Computed values

Ta₂Nb₄AsP₅ (space group Imm2), +1.5% isotropic strain within the (001) plane by vdW-DF-cx → theoretical E_gap 0.00 eV
K₄ZnHgCl₈ (space group Pm) by LDA → theoretical lowest direct band-gap energy E_dir 2.939 eV
zinc-blende InSb (space group F4̄3m), uniaxial strain ∥ [111]: +2.4% by r2SCAN → strain energy 4.295 meV/atom, uniaxial stress (+ tensile, − compressive) 1.661 GPa
PtPdNi₂Si₄ (space group Pm), +1% isotropic strain within the (100) plane by PBE → volume per atom 13.9 Å^3/atom
GaAlNSb (space group P3m1) by PET-OMAD-S (machine-learned potential) → volume per atom 17.3 Å^3/atom
GePH6F, sheet by PBE+D2 (remark: doubtful) → hole conductivity effective mass (directional harmonic mean) 4.967 m0
zinc-blende CdS by LDA → volume per atom 23.8 Å^3/atom [observed: volume 24.81 Å³/atom (diffraction)]
FeSbAs (space group Pmn21), +1% biaxial strain in the (001) plane, other dimensions held by PET-OMAD-S (machine-learned potential) → softest optical mode frequency at q = 0 (negative if unstable) 91.24 cm-1